Computed values

## hexagonal InCu2Sb(11-20) in P-6m2, 10.5 Å film
PBE results
density of states N(E) averaged over approximately EF ± 0.2 eV: 0.434 states/eV per atom

## monoclinic NbSb3O10 in Cm
PBEsol results
energy of mixing ΔE_mix (reference states: Sb2O5 and Nb2O5, both in space group Cmcm): 8.937 meV atom⁻¹

## TaSi2, (001)-oriented slab, about 8 Å thick, with Ge for the outermost Si
PBE+SOC results
calculated energy gap: 0.00 eV

## tetragonal TaIrCo2 in P4/mmm
PBEsol results
density of states N(E) averaged over approximately EF ± 0.4 eV: 0.857 states/eV per atom

## chalcopyrite CuGaSe2(110), 8.0 Å film
HSEsol results
IP: 5.96 eV

## 3R-WS2
PET-MAD-S 1.6+D3(BJ) (machine-learned potential) results
volume per atom: 17.9 Å3/atom
measured: volume = 17.74 Å³/atom (diffraction)

## monoclinic CaZrCo4Si4(010) in C2/m, 3.8 Å film
r2SCAN results
density of states N(E) averaged over approximately EF ± 0.2 eV: 0.990 states/eV per atom

## In2Ga3P2As3 in Cm
PBEsol results
volume per atom: 23.6 Å3/atom